DFT results

Calculations on EuRhSi3 in I4mm with r2SCAN yield a largest atomic moment of 6.66 μB, a magnetisation of 0.00 T, a size of the spin polarisation at Fermi level of 0.0 % and a lead of parallel spins over the best other order of -9 meV per magnetic atom.

Calculations on KYbO<sub>2</sub> in P6<sub>3</sub>/mmc with LDA yield a largest atomic moment of 0.79 μB, a magnetisation of 0.20 T, a size of the spin polarisation at Fermi level of 100 % and a lead of parallel spins over the best other order of 0.0 meV per magnetic atom. As measured, KYbO2 (R-3m) has a saturation moment per atom of 0.3675 μB (powder, 0.54 K, pulsed-field magnetization).

With PBE, we obtain for GdZrN<sub>2</sub> in R-3m a largest atomic moment of 6.80 μB, a magnetisation of 0.00 T, a size of the spin polarisation at Fermi level of 0.0 % and a lead of parallel spins over the best other order of -1 meV per magnetic atom.

Calculations on double perovskite Ba2CoMoO6 with r2SCAN yield a largest atomic moment of 2.60 μB, a magnetisation of 0.00 T and a lead of parallel spins over the best other order of -16 meV per magnetic atom. In experiments on it, the ordered moment is 2 μB (for Co, 4 K, neutron diffraction).

With PBE, we obtain for Cs<sub>2</sub>AgMnCl<sub>6</sub> in I4/mmm a largest atomic moment of 3.55 μB, a magnetisation of 0.16 T and a lead of parallel spins over the best other order of 12 meV per magnetic atom.

Calculations on CrCoPt<sub>2</sub> in P4/mmm with r2SCAN yield a largest atomic moment of 3.17 μB, a magnetisation of 0.25 T, a size of the spin polarisation at Fermi level of 78 % and a lead of parallel spins over the best other order of -153 meV per magnetic atom.

With r2SCAN, we obtain for delafossite CuFeO2 in R-3m a largest atomic moment of 3.86 μB, a magnetisation of 0.00 T and a lead of parallel spins over the best other order of -33.7 meV per magnetic atom. Measurements on it find an ordered moment of 4.4 μB (for Fe, by neutron diffraction) and a saturation moment per atom of 1.25 μB (delafossite, rhombohedral, powder, in a saturating field, 8 K, pulsed-field magnetization).

Calculations on GdMgAg<sub>2</sub> in Fm-3m with r2SCAN (remark: the magnetic order is undecided) yield a largest atomic moment of 7.20 μB, a magnetisation of 1.05 T, a size of the spin polarisation at Fermi level of 10 % and a lead of parallel spins over the best other order of 0.0 meV per magnetic atom.

With r2SCAN, we obtain for UNiGa in P-62m a largest atomic moment of 1.95 μB, a magnetisation of 0.00 T, a size of the spin polarisation at Fermi level of 0.0 % and a lead of parallel spins over the best other order of -6 meV per magnetic atom. When it is measured, the saturation moment per atom is 0.433 μB (single crystal, along c).

With r2SCAN, we obtain for Mn<sub>2</sub>Au in I4/mmm a largest atomic moment of 3.99 μB, a magnetisation of 0.00 T, a size of the spin polarisation at Fermi level of 0.0 % and a lead of parallel spins over the best other order of -394 meV per magnetic atom. Experimentally, it has an ordered moment of 4.56 μB (single crystal, for Mn, 295 K, single-crystal neutron diffraction).

Calculations on HfMn<sub>2</sub>Rh<sub>3</sub> in P-3m1 with r2SCAN yield a largest atomic moment of 3.96 μB, a magnetisation of 1.18 T, a size of the spin polarisation at Fermi level of 54 % and a lead of parallel spins over the best other order of 48 meV per magnetic atom.

With r2SCAN+U, we obtain for BaCo2O4 in P212121 a largest atomic moment of 2.72 μB, a magnetisation of 0.00 T and a lead of parallel spins over the best other order of -267 meV per magnetic atom.